DFT results

krypton (space group #194) by HSE06+D3 → computed band gap 8.6 eV [experiment: Kr (solid, Fm-3m): band gap = 11.61 eV]
Cd6S2Se3Te (space group #6), [001] axis strained uniaxially by -1.6% by Stillinger-Weber (force field) → volume per atom 27 Å³ per atom
Zn4Se3 (space group #166) by rev-vdW-DF2 → enthalpy of formation -0.2 eV per atom
YFeCd5 (space group #123) by DFT-PBEsol (remark: not the ground state) → magnetic moment per atom 0.0 μB per atom
AlB2-type tungsten diboride by SCAN → DOS within ~0.2 eV of EF 0.457 states/eV per atom, average vF 7.582 10⁵ m/s
Ru5Al2In (space group #65) by MGGAC → magnetic moment per atom 0.3 μB per atom
sodium chloride (space group #160), (11-20) plane strained biaxially by +1.5% by PET-OMat-S+D3(BJ) (machine-learned potential) → volume per atom 29 Å³ per atom [experiment: unstrained NaCl (Fm-3m): volume = 22.43 Å³/atom (diffraction)]
Hf2FeN (space group #194) by DFT-PBEsol → incompressibility 188 GPa
yttrium sulfide (space group #70), lattice fixed to that of Sc2S3 by DFT-HSE06 → onset of the high-absorption region (α ≥ 10/μm) 2.827 eV, reflectivity at 589 nm 22.80 %, refractive index at 589 nm 2.828, extinction coefficient k at 589 nm 0.000, refractive index at 193 nm 2.667, extinction coefficient k at 193 nm 1.126 [experiment: unstrained Y2S3 (P21/m): refractive index = 2.61 (at 589 nm, only one index listed)]
In4SeS (space group #164) by rVV10 → volume per atom 28 Å³ per atom
NiCu6Ge (space group #187) by DFT-PBEsol → DOS within ~0.2 eV of EF 0.353 states/eV per atom
Zr2SnSiO8 (space group Imm2) by DFT-r2SCAN → volume per atom 11 Å³ per atom
Hf3TaS2Te5Se (space group Pm), +1.5% biaxial strain in the (010) plane by MS-B86bl → DOS within ~0.4 eV of EF 0.383 states/eV per atom
ZrV2 (space group #191) by PBEsol+DMFT → max. long-lived d moment (PM state) 0.453 μ_B, maximum instantaneous local moment of a d shell 2.001 μ_B, mass enhancement m*/m 1.331
Hf4O4TeS3 (space group #38) by rev-vdW-DF2 (remark: doubtful) → electron effective mass 0.38 mₑ
beta-gallium(III) selenide (space group #9), +5.4% shear deformation between [100] and [010] by sX-LDA → computed band gap 1.7 eV [experiment: unstrained Ga2Se3 (β, Cc): band gap = 2.04 eV (77 K, indirect, electroabsorption)]
Ti3Ru2In3 (space group #189) by DFT-HSE06 → computed band gap 0.0 eV
Y5Ti3N8 (space group #166) by HISS → DOS within ~0.4 eV of EF 0.213 states/eV per atom
MgHf2B6 (space group P6/mmm), on the lattice of MgTi2B6 by DFT-r2SCAN → incompressibility 329 GPa
TiFePt2 (space group #139) by EAM (force field) → GH 62.49 GPa, Young's modulus (Voigt–Reuss–Hill average) 171.3 GPa, single-crystal elastic constant C11 261.4 GPa, single-crystal elastic constant C12 194.7 GPa, single-crystal elastic constant C13 199.0 GPa, single-crystal elastic constant C33 284.5 GPa
TaSnS4 (space group #187) by rev-vdW-DF2 → lowest optical-branch frequency at the BZ center (negative for an imaginary mode) -35.76 1/cm
Sr2TiOsO6 (space group #225) by LAK → enthalpy of formation -2.7 eV per atom
CSi5 (space group #155) by PET-OMat-S (machine-learned potential) → GH 63.76 GPa, Young's modulus (Voigt–Reuss–Hill average) 158.8 GPa, single-crystal elastic constant C11 200.5 GPa, single-crystal elastic constant C12 70.92 GPa, single-crystal elastic constant C13 39.02 GPa, single-crystal elastic constant C33 234.2 GPa
VRh2 (space group #139) by DFT-HSE06 → enthalpy of formation -0.4 eV per atom